## 2H beta-GaSe
PBE+D4 results
atomic volume: 24.2 Å³ per atom
experimental value: volume 24.24 Å³/atom (diffraction)

## Al1 La1 O6 Pb1 Ti1 in P4$_{2}$/mmc, -1% isotropic strain within the (001) plane
DFT (r2SCAN) results
atomic volume: 11.4 Å³ per atom